First-principles data

With r²SCAN, we obtain for Zr6AlO (R-3) an E_form of -0.83 eV atom⁻¹.

Calculations on Sr4As2O (I4/mmm) with G0W0 with the Wannier-Mott model (from r2SCAN) (remark: with the binding by the Wannier-Mott model) yield a theoretical optical energy gap from BSE on top of G0W0 of 2.37 eV and a lowest direct exciton energy (G0W0+BSE) of 2.43 eV.

Calculations on double perovskite Ba2MgMoO6 with r2SCAN+rVV10 yield a shear elastic modulus of 86 GPa and an elastic modulus of 213 GPa.

Calculations on AgCd2GaS4 (Pmn21) (wavelength: 513, thickness: 500, diameter: 20, bias: 1.2, gap: HSE06, bands: semilocal) with HSE06, with r2SCAN's spin-orbit correction yield a theoretical bandgap of the photodiode absorber of 2.21 eV.

With Boltzmann equation in r2SCAN+rVV10, we obtain for β-divanadium pentoxide a fractional contribution of intermode tunnelling to κ_ph at T = 300 K from the phonon Boltzmann equation in r2SCAN of 7.36 %, a ratio of maximum to minimum directional lattice thermal conductivity at 300 K from the Boltzmann transport equation with the r2SCAN functional of 5.31, a lattice thermal conductivity along the least conductive direction at 300 K (BTE, r2SCAN) of 2.20 W/(m·K), a mean relative phonon linewidth at 300 K (BTE, r2SCAN) of 2.31 % and an average lattice thermal conductivity at 300 K (r2SCAN+rVV10) of 6.86 W/(m·K). In experiments on V2O5 (Pmmn), the thermal conductivity is 4.4 W/(m K) (298 K).

With r2SCAN+rVV10, we obtain for Zr4GeTe5 (C2/m) a crystallographic density D_x of 6.52 g cm⁻³, an energy relative to competing phases of 30 meV atom⁻¹, an atomisation energy per atom of 5.07 eV atom⁻¹ and a density of states at the Fermi level of 0.40 per eV per atom.

Calculations on Ca3Al3SbSi2O14 (P321) with MPB, on r2SCAN with the gap of HSE06 yield a shortest wavelength with anomalous dispersion in a waveguide of 594 nm.

Calculations on LiGe3SbTe5 (R3m) with HSE06 yield a theoretical energy gap of 1.01 eV.

Calculations on Al4CO4 (Cmc21) with r²SCAN yield an a-axis lattice thermal conductivity at 300 K (r2SCAN, phonon BTE) of 59.72 W/(m·K), a κ_ph(300 K) parallel to b from the Peierls–Boltzmann equation at the r²SCAN level of 37.01 W/(m·K), a c-axis phonon thermal conductivity κ_ph at T = 300 K (Boltzmann transport equation, r²SCAN meta-GGA) of 46.31 W/(m·K), a cutoff MFP giving half of the total lattice thermal conductivity at 300 K by the BTE with the r2SCAN meta-GGA of 198.2 nm, a directionally averaged lattice thermal conductivity κ_l at 300 K for a monoisotopic composition (Peierls–Boltzmann equation, r2SCAN) of 47.77 W/(m·K) and a four-phonon contribution to the total scattering rate of heat-carrying phonons at 300 K (BTE, r2SCAN) of 3.3 %.

With r²SCAN, we obtain for Nb3Mo2Ru (P-3m1) a total magnetic moment per atom of 0.00 μB/atom.

With r2SCAN+rVV10, we obtain for CuPdSbS3 (P212121) an atomic volume of 19.6 Å³ per atom.

With r²SCAN, we obtain for cadmium metaarsenate (CdAs2O6) (P-31m) a shear elastic modulus of 70 GPa and an elastic modulus of 181 GPa.

With isotropic Eliashberg theory in r2SCAN, we obtain for Ti4Al2CO (P-3m1) (spin-orbit: if heavy) a superconducting T_c within the isotropic approximation to Eliashberg theory of 0.2 K.

With GGA-PBEsol, we obtain for VSb3O7 (P-1) a shear elastic modulus of 20 GPa and an elastic modulus of 48 GPa.

Calculations on InAlSeS2 (Cmc21) with a calculation of effective masses (r2SCAN on HSE06's structure, without spin-orbit coupling) yield a vertical energy spacing from the valence band edge to the next band below of 0.30 eV.

With AMSET without the carriers' screening of phonons (r2SCAN's bands fitted to HSE06's, with spin-orbit coupling), we obtain for spinel magnesium orthogermanate a hole mobility at 300 K (AMSET) of 13 cm²/(V s), a p-type PF_max (AMSET, 300 K) of 10.2 μW/(cm K²), a p-type Seebeck coefficient S (10¹⁹ cm⁻³, 300 K, AMSET) of 492 μV K⁻¹, a p-type zT_max at 300 K for an assumed κ_lat of 0.28, an AMSET hole mobility along the second-best axis at 300 K of 13 cm²/(V s) and a Fröhlich scattering rate for holes in the pristine material at 300 K of 46.6 per ps.

Calculations on orthorhombic indium orthovanadate with r2SCANh, of the electrons alone, at long wavelengths yield a birefringence Δn of 0.057 and a refractive index (RI) of 1.920.

Calculations on 1T-ZrS2 (P-3m1) with a photodiode's simulation (drift-diffusion, with HSE06's gap and AMSET on r2SCAN's bands) (remark: for evenly absorbed light, since the calculation absorbs none) yield a photodetector bandwidth of 1.63 GHz and a J_sat of 773.8 A/cm².

With a photodiode's simulation (drift-diffusion, with HSE06's gap and AMSET on r2SCAN's bands), we obtain for MgHfO3 (R3c) an efficiency-bandwidth product of 0.00 GHz and a photodiode quantum efficiency (QE) at 213 nm of 0.00 %.

With GGA-PBEsol, we obtain for a (110)-oriented CaCu4In surface (F-43m) a vacuum work function of 3.77 eV.

With GGA-PBEsol, we obtain for Cu2HgSnSeS3 (Cm) (temperature: 300) (remark: without scattering by electrons) a phonon thermal conductivity κ_ph in the best heat-conducting direction at 300 K (Boltzmann transport, PBEsol functional) of 2.49 W/(m·K), a directionally averaged isotopically pure lattice thermal conductivity κ_lat at 300 K from the Boltzmann transport equation with the PBEsol functional of 2.22 W/(m·K), an a-axis lattice thermal conductivity at 300 K (BTE, PBEsol) of 2.44 W/(m·K), a κ_L along b at 300 K (BTE, PBEsol) of 2.49 W/(m·K) and a κ_L along the c axis at 300 K from the phonon BTE with PBEsol of 1.95 W/(m·K).

Calculations on thallous borohydride (TlBH4) (P42/nmc) with r2SCAN0 yield an atomic volume of 13.1 Å³ per atom.

With harmonic phonons in HSE06 (as a correction to r2SCAN's), we obtain for delafossite copper(I) gallium oxide (R-3m) (element: Cu) a lowest HSE06 optical phonon frequency at Γ (negative if imaginary) of 130 cm^-1, a highest Γ-point phonon frequency without LO-TO splitting (HSE06) of 729 cm^-1, a lowest phonon frequency at cell-doubling wavevectors (HSE06, negative if imaginary) of 51 cm^-1, a frequency of the most unstable phonon mode in HSE06 (negative, or 0 if all modes are stable) of 0 cm^-1, a maximum phonon frequency (HSE06) of 771 cm^-1 and a HSE06 mean phonon frequency ⟨ω⟩ of 349 cm^-1. Measurements on it find a highest zone-centre phonon of 729 cm⁻¹ (rhombohedral delafossite, Raman spectroscopy).

Calculations on Tm2Ru (I4/mcm) with r²SCAN yield an atomic volume of 22.8 Å³ per atom.